First-principles data

| Formula | Space group | Case | Functional | Remark | Result | experimental value |
|---|---|---|---|---|---|---|
| B20 CoSi | - | - | GGA-PBE | doubtful: it includes the strain energy of another functional's geometry | formation energy per atom -0.58 eV atom⁻¹ | formation enthalpy = -24 kcal/mol, or -0.52 eV/atom (FeSi type) |
| TiO2 | P3_121, no. 152 | - | GGA-PBEsol | - | volume per atom 19.7 Å³/atom | TiO2 (P42/mnm): volume = 10.40 Å³/atom (diffraction) |
| TiCrC2 (11-20) | R-3m, no. 166 | slab thickness = 7.3 Å | GGA-PBEsol | - | E_vac − E_F 4.42 eV | - |
| InTe | Fm-3m, no. 225 | - | PBE+SOC | - | average DOS within approximately ±0.2 eV of the Fermi level 0.461 states/eV per atom | - |
| Mg3SSe2 (11-20) | P3m1, no. 156 | slab thickness = 6.2 Å | rSCAN | doubtful: it includes the strain energy of another functional's geometry | surface energy σ 0.58 J/m^2 | - |
| MoWS4 | C2/m, no. 12 | two-dimensional crystal, 2L | PBE+D3(BJ) | - | valence band maximum below the vacuum level 5.34 eV | - |
| TaPO5 | P4/nmm, no. 129 | - | GGA-PBE | - | bulk modulus B 119 GPa | - |
| Zr2TiN3 (10-10) | P-3m1, no. 164 | slab thickness = 5.5 Å | GGA-PBEsol | - | mean NN distance 2.029 Å; film thickness measured between the outermost atomic centers 4.195 Å; shortest interatomic distance 1.916 Å | - |
| LaTaO4 | Cmc21 | (010) surface, 7.3 Å film | GGA-PBE | doubtful: it includes the strain energy of another functional's geometry | surface energy σ 0.73 J/m^2 | - |
| Ge5Si3C4 | Pm, no. 6 | - | GGA-PBE | - | formation energy per atom 0.45 eV atom⁻¹ | - |
| TlInP2 | Cm, no. 8 | Cd_In, biaxially strained by -2% in the (11-20) plane ({110} in cubic notation), substituted fraction 1/9 | r²SCAN | - | energy of substitution 1.04 eV | - |
| ReRuB4 | P-6m2, no. 187 | Cu_Ru, 1 out of 4 | DFT-LDA | - | average DOS within approximately ±0.4 eV of the Fermi level 0.208 states/eV per atom | - |
| α-cristobalite SiO2 | P4_12_12, no. 92 | - | GGA-PBEsol | - | a 5.014 Å; crystal density 2.276 g/cc; mean NN distance 1.630 Å; shortest interatomic distance 1.630 Å | a = 4.97, c = 6.93 Å (low cristobalite), density = 2.3 g/cm³ (cristobalite, listed as specific gravity) |
| HgZnTe2 | P-4m2, no. 115 | In_Zn, x_In = 12.5% | GGA-PBE | - | a 4.550 Å; c-axis lattice parameter 6.521 Å; ⟨d⟩ from the doped site to its 4 NNs 2.886 Å; per-atom volume change ΔV/V_0 2.165 % | - |
| WMoSe2Te2 | P3m1, no. 156 | Cl_Se (next to 3 Mo), 1 out of 8 | rev-vdW-DF2 | - | energy of substitution 0.53 eV | - |
| ScTaO4 (1 0 0) | Cmmm, no. 65 | slab thickness = 6.7 Å | GGA-PBE | - | electron affinity χ 5.59 eV | - |